When EuZr4S5 in P63/mmc, No. 194 is calculated with r²SCAN (remark: the magnetic order is undecided), the largest atom-resolved magnetic moment is 6.77 μ_B, the magnetic polarization J is 0.43 T, the Fermi-level spin polarization magnitude is 1 % and the min(E_non-FM) − EFM is 0.0 meV per magnetic atom.

We ran r²SCAN on Ba3Mn2As2Te2 in I4/mmm, No. 139 and found that its net magnetic moment μ is 0.00 μ_B/atom.

We ran r2SCAN+U on NaTiMoO4 in P2/m, No. 10 and found that its calculated minimum direct band gap is 2.27 eV.

We ran r²SCAN on V3CrSi8 in C222, No. 21 and found that its net magnetic moment μ is 0.00 μ_B/atom.

We ran PBE on CsRbAu2 in R-3m, No. 166 and found that its average volume per atom is 48.2 Å3/atom.

We ran r2SCAN+D4 on C5H3NCl4 in P1, No. 1 and found that its density ρ is 1.66 g/cm^3 and its formation energy with respect to competing phases is 262 meV per atom.

When HfV2S4 in C2/m, No. 12 is calculated with r²SCAN, the ΔEf is -1.47 eV atom⁻¹.

When ScZrCoSi in Amm2 is calculated with r²SCAN, the average volume per atom is 17.4 Å3/atom.

When MnF3 in R3, No. 146 is calculated with r2SCAN+U, the average volume per atom is 13.8 Å3/atom. In the lab, MnF3 (C2/c) shows a volume of 12.55 Å³/atom (diffraction).

When KCr2Te2 in I4/mmm, No. 139 is calculated with PBE, the average volume per atom is 27.5 Å3/atom.

When Mg4Mn2GeO8 in I4/mmm, No. 139 is calculated with a study of an altermagnet's splitting in HSE06 (with r2SCAN's k-mesh correction) (remark: from a coarse k-mesh), the average altermagnetic spin splitting (HSE06) is 0.099 eV.

We ran PBEsol on ScZrCuZn in P4/nmm, No. 129 and found that its largest atom-resolved magnetic moment is 0.17 μ_B, its magnetic polarization J is 0.08 T, its Fermi-level spin polarization magnitude is 7 % and its min(E_non-FM) − EFM is 4 meV per magnetic atom.

When Ba2Ca3Si7 in P-62m, No. 189 is calculated with r²SCAN, the density ρ is 3.31 g/cm^3, the formation energy with respect to competing phases is 3 meV per atom, the atomisation energy per atom is 4.11 eV atom⁻¹ and the density of states at the Fermi level is 0.24 per eV per atom.

We ran r²SCAN on Fe2(NH3)2S3 in Cm, No. 8 and found that its average volume per atom is 15.3 Å3/atom.

We ran r2SCAN+U+rVV10 on Tl2CoPdCl6 in P4/mmm, No. 123 and found that its ΔEf is -0.97 eV atom⁻¹.

We ran r2SCAN+rVV10 on K2Ni5P5 in I4/m and found that its ΔEf is -0.49 eV atom⁻¹.

We ran r2SCAN+rVV10 on Cs2NaTaTe4 in I-42m and found that its ΔEf is -0.93 eV atom⁻¹.

We ran the learned potential PET-OMATPES, at its own relaxed structure and not DFT's on Eu2SiO4 in Fddd and found that its volume V from ML-potential-only geometry optimization is 14.88 Å3/atom, its MLIP formation energy of the MLIP-relaxed structure is -3.199 eV atom⁻¹ and its MLIP E_hull (MLIP-relaxed structure) is -30 meV per atom.

When shandite-type Co3InSnS2 is calculated with r²SCAN, the average volume per atom is 15.4 Å3/atom.

We ran PBE on HoVB4 in P6/mmm, No. 191 and found that its elastic shear modulus is 213.8 GPa and its modulus of elasticity is 483 GPa.

When Rb2NaInBr6 in Fm-3m, No. 225 is calculated with a fit to the RPA's screening (on r2SCAN's bands), the range-separation parameter is 1.18 Å⁻¹.

We ran r²SCAN on Pa3Pt3Bi4 in I-43d, No. 220 (remark: the magnetic order is undecided) and found that its net magnetic moment μ is 0.00 μ_B/atom.

We ran r²SCAN on Rb3LuF6 in P21/c and found that its net magnetic moment μ is 0.00 μ_B/atom.

We ran r²SCAN on GdPtGe in P-6m2, No. 187 and found that its average volume per atom is 20.3 Å3/atom.

We ran r²SCAN on CsBePO4 in P-3m1, No. 164 and found that its density ρ is 4.01 g/cm^3 and its atomisation energy per atom is 5.41 eV atom⁻¹.

When Co4Mn11O24 in Cm, No. 8 (transition: Curie) is calculated with r2SCAN+U fit to orders, the mean-field TC from exchange constants fitted to the energies of magnetic configurations is 306 K, the θCW (fit to energies of magnetic configurations) is 12 K, the magnon bandwidth from energy mapping is 94 meV and the spin-wave stiffness D from energy mapping is 142 meV Å².

When Li2TiV3O8 in R-3m, No. 166 is calculated with r²SCAN, the net magnetic moment μ is 0.00 μ_B/atom.

When Zr3Si2B4 in Immm, No. 71 is calculated with PBE, the incompressibility is 179 GPa.

When beta-SbO2 in C2/c is calculated with PBE, the ΔEf is -1.31 eV atom⁻¹. Measurements on Sb2O4 (phase not stated) find a formation enthalpy of -895.81 kJ/mol (298 K).

When Ca2UOs2 in P4/mbm, No. 127 is calculated with r²SCAN, the average volume per atom is 22.7 Å3/atom.

We ran r²SCAN on Ni4BeB in I422, No. 97 and found that its net magnetic moment μ is 0.00 μ_B/atom.

When TaNi2 in Fd-3m is calculated with r²SCAN, the density ρ is 13.04 g/cm^3, the formation energy with respect to competing phases is 83 meV per atom, the atomisation energy per atom is 5.99 eV atom⁻¹ and the density of states at the Fermi level is 0.65 per eV per atom.